Compound, Symmetry, Case, Functional, Remark, Result, lab value
Ag2CdGeSeTe3, Cm, "(010)-oriented surface, 4.4 Å thick", DFT-HSE06, -, calculated energy gap 2.08 eV, -
Ta4SnC2P, -, "(11-20) film, around 8 Å in thickness, indices relative to the ordered structure's axes, outermost Sn exchanged for Al", DFT-HSE06, -, calculated energy gap 0.00 eV, -
PdAu2In, P4/mmm, "point defect Hg(Au), 1 out of 16", DFT-HSE06, -, density of states N(E) averaged over approximately EF ± 0.4 eV 0.336 states/eV per atom, -
Ba2Pd4SbBi3, C222, "point defect Si(Bi) (4-fold site), 1 out of 9", DFT-r2SCAN, -, energy of substitution -0.10 eV, -
In3Ga2AlP6, Pm, "neutral In vacancy (site 3 of 3), 24-atom cell", DFT-PBEsol, -, average outward movement of the atoms coordinating the defect site -0.293 Å; largest atomic shift in the host crystal 0.439 Å, -
Ir4Al, I4/m, -, r²SCAN+SOC, -, cell volume per atom 14.1 Å3/atom, -
CsGeTaS5, P-1, -, r²SCAN+D3(BJ)-ATM+SOC, doubtful: it includes the strain energy of another functional's geometry, ΔEf -1.08 eV atom⁻¹, -
H2Ti6O13, C2/m, -, DFT-r2SCAN, -, unit-cell parameter a 14.73 Å; unit-cell edge length b 3.731 Å; unit cell dimension c 9.312 Å, "a = 14.67, b = 3.745, c = 9.259 Å (295 K, neutron powder diffraction, on the paper's own axes)"
Ta2VO6, P-31m, -, r²SCAN+rVV10, -, largest single-site spin moment (m_max) 2.569 μ_B, -
Ti5GeSi2, Fmmm, -, DFT-HSE06, -, density of states N(E) averaged over approximately EF ± 0.4 eV 0.725 states/eV per atom, -
OsHBr2Cl4, C2/m, -, HSE06+D3, -, total magnetic moment per atom 0.38 μB per atom, -
Bi2Si3O9, P6_3/m, "point defect H(O) (next to 2 Si), 1 out of 18", revTPSS, doubtful: it includes the strain energy of another functional's geometry, energy of substitution 6.41 eV, -
Ba8Au2P, C2/m, "(110)-oriented surface, 15.9 Å thick", DFT-r2SCAN, -, surface energy σ 0.39 J m⁻², -
Ni6Zn2N, P4/mmm, "point defect In(Zn), 1 out of 8", r²SCAN+SOC, -, density of states N(E) averaged over approximately EF ± 0.4 eV 0.708 states/eV per atom, -
W2S3Se, P3m1, "neutral point defect H(i), 24-atom supercell", r²SCAN+D3(BJ), -, largest atomic shift in the host crystal 0.095 Å, -
super-Cmcm indium antimonide, -, "(110)-oriented surface, 13.0 Å thick", DFT-PBEsol, -, work function Φ 4.48 eV, "InSb (F-43m): work function = 4.75 eV (single crystal, (110) face, n-type)"